DFT results

Experimentally, unstrained GeSe (Pnma) has a volume of 22.91 Å³/atom (diffraction). We ran DFT (PBEsol) on cubic germanium selenide (ε<sub>biax</sub> = +3% in the (001) plane) and found that its cell volume per atom is 22.7 Å³ per atom.
When the Ti-Mo-Al compound TiMoAl<sub>2</sub> (#47) (P = 3 GPa) is calculated with r2SCAN meta-GGA, the electronic density of states near the Fermi level (within about 0.2 eV) is 0.484 states/eV per atom.
When WMoS<sub>2</sub>Se<sub>2</sub> (#156) is calculated with DFT (PBE) (remark: doubtful: it includes the strain energy of another functional's geometry), the E<sub>f</sub> is -0.73 eV atom⁻¹.
We ran PBE+D4 on Ga<sub>2</sub>PSb (#115) and found that its cell volume per atom is 24.2 Å³ per atom.
We ran PBE+D3(BJ) on Ga<sub>2</sub>Hg<sub>2</sub>Se<sub>3</sub>Te (#156) and found that its E<sub>f</sub> is -0.12 eV atom⁻¹.
We ran SCAN on hexagonal dicobalt germanide (P = 20 GPa) and found that its electronic density of states near the Fermi level (within about 0.2 eV) is 0.772 states/eV per atom.
When Si<sub>2</sub>As<sub>2</sub>O (#36) (with the lattice vectors of Si<sub>2</sub>P<sub>2</sub>O) is calculated with r2SCAN meta-GGA, the calculated band-gap energy is 0.96 eV.
When Cd<sub>2</sub>SSe (#166) is calculated with DFT (PBEsol) (remark: doubtful: it includes the strain energy of another functional's geometry), the E<sub>f</sub> is -0.54 eV atom⁻¹.
When YBiV<sub>2</sub>O<sub>8</sub> (yttrium bismuth vanadium oxide) (#119) is calculated with DFT (PBEsol), the lattice parameter a is 7.209 angstrom, the c is 6.328 angstrom, the ρ is 5.329 g/cm^3, the mean NN distance is 1.818 angstrom, the min. V–1NN distance is 1.711 angstrom and the largest V–ligand distance in the first coordination shell is 1.717 angstrom.
We ran DFT (PBEsol) on InGaAlN<sub>3</sub> (indium gallium aluminum nitride) (#8) and found that its B<sub>0</sub> is 173 GPa.
When Al<sub>4</sub>SbAs<sub>3</sub> (#215) is calculated with PET-OMAD-S (machine-learned potential) (remark: without LO-TO splitting), the ω<sub>max</sub>(Γ) is 375 cm-1.
When YCo4Al8 (I4/mmm) is calculated with PET-OMat-S (machine-learned potential), the E<sub>f</sub> is -0.52 eV atom⁻¹.
When LaYMn2O6 (P-3m1) is calculated with DFT (PBEsol), the maximum atom-resolved spin moment is 3.060 μ_B.
When GaAl3O6 (R3) (+1.5% biaxial strain in the (0001) plane) is calculated with DFT-LDA (remark: without LO-TO splitting), the ω<sub>max</sub>(Γ) is 715 cm-1.
Measurements on LaGaO3 (orthorhombic perovskite, Pnma) find a band gap of 4.4 eV. We ran HSE06@PBE on rhombohedral LaGaO<sub>3</sub> and found that its calculated minimum direct band gap is 4.984 eV.
We ran optB88-vdW on TaPtTe4 (P2/m) (at 6 GPa) and found that its electronic density of states near the Fermi level (within about 0.2 eV) is 0.610 states/eV per atom.
When copper aluminum ditelluride (#156) (ε<sub>biax</sub> = -1% in the (0001) plane) is calculated with PET-MAD-S 1.6+D3(BJ) (machine-learned potential), the strain energy E<sub>s</sub> is 1.842 meV atom⁻¹ and the average in-plane stress (tensile positive) is -1.118 GPa.
When BiSc<sub>2</sub>Ga<sub>3</sub>N<sub>6</sub> (bismuth scandium gallium nitride) (#156) is calculated with DFT (PBE), the calculated band-gap energy is 0.61 eV.
When In<sub>2</sub>GaP<sub>3</sub> (indium gallium phosphide) (#156) is calculated with DFT (PBE), the calculated minimum direct band gap is 0.425 eV.
When CoRu2Ni (P-6m2) (on the lattice of MoRu2Ni) is calculated with WC, the net spin moment is 0.00 μB/atom.
In the lab, Fe (bct, I4/mmm) shows a saturation moment per atom of 2.2 μB (40 K, 0.8 nm film on MgO(001), Au capped, polarised neutron reflection). We ran DFT (PBEsol) on Fe (I4/mmm) and found that its net spin moment is 0.00 μB/atom.
We ran DFT (PBEsol) on ScPb<sub>3</sub>B<sub>3</sub> (scandium lead boride) (#160) and found that its cell volume per atom is 22.7 Å³ per atom.
We ran r2SCAN+rVV10 on a sheet of MoW3S2Se6 (+1% biaxial strain in its plane) (remark: doubtful) and found that its ionisation energy is 5.74 eV.
We ran r2SCAN meta-GGA on Sn<sub>3</sub>Si<sub>5</sub> (tin silicide) (#215) (P = 2 GPa) and found that its lattice parameter a is 5.816 angstrom, its ρ is 4.192 g/cm^3, its mean NN distance is 2.453 angstrom and its mean bond length between the Sn site and its 4 nearest neighbours is 2.565 angstrom.